{"compound": "tetragonal YSc₂InN₄", "space_group": "I4/mmm", "method": "evGW@r2SCAN", "calculated band gap [eV]": 2.05}
{"compound": "Ta3ZrC4", "space_group": "Pmmm", "method": "HSE06", "lowest optical phonon at the zone centre (negative if imaginary) [cm⁻¹]": 89.35}
{"compound": "ZnIn2TiO6", "space_group": "R3", "system": "-3% uniaxial strain along [0001]", "method": "SCAN+rVV10", "volume [Å³ per atom]": 11.2}
{"compound": "Ta2GaSi", "space_group": "R3m", "method": "PBEsol", "volume [Å³ per atom]": 17.1}
{"compound": "HfPtCu2", "space_group": "P4/mmm", "method": "SevenNet-0 (machine-learned potential)", "lowest optical phonon at the zone centre (negative if imaginary) [cm⁻¹]": 63.96}
{"compound": "hcp rhodium", "method": "GFN1-xTB (tight binding)", "volume [Å³ per atom]": 14.4, "measured": "Rh (Fm-3m): volume = 13.75 Å³/atom (diffraction)"}
{"compound": "orthorhombic BaCu₂O₃", "space_group": "Cmmm", "method": "vdW-DF3-opt2", "volume [Å³ per atom]": 15.0}
{"compound": "RbScTe2", "space_group": "R-3m", "system": "+1% uniaxial strain along [1-100]", "method": "r²SCAN", "mean transverse strain [%]": -0.257}